Cl₃I (P-1, triclinic), at p = 1 GPa by CHGNet 0.3.0+D3(BJ) (machine-learned potential) => average volume per atom 27 Å³/atom [measured: Cl3I (P-1) at ambient pressure: volume 30.47 Å³/atom (diffraction)]
beta-Mn₂O₇V₂, -0.8% biaxial strain parallel to (001) by MN15 => average volume per atom 13 Å³/atom [measured: unstrained Mn2O7V2 (C2/m): volume 12.85 Å³/atom (diffraction)]
C6H5NO3 (P21/m), at 1 GPa by HSE06+D3 => average volume per atom 9 Å³/atom [measured: C6H5NO3 (P21/m) at ambient pressure: volume 9.91 Å³/atom (125 K, diffraction)]
ordered KFeAl₀.₅Ga₀.₅H₆ (C2, monoclinic), +3% biaxial strain parallel to (001) by PBEsol => average volume per atom 11 Å³/atom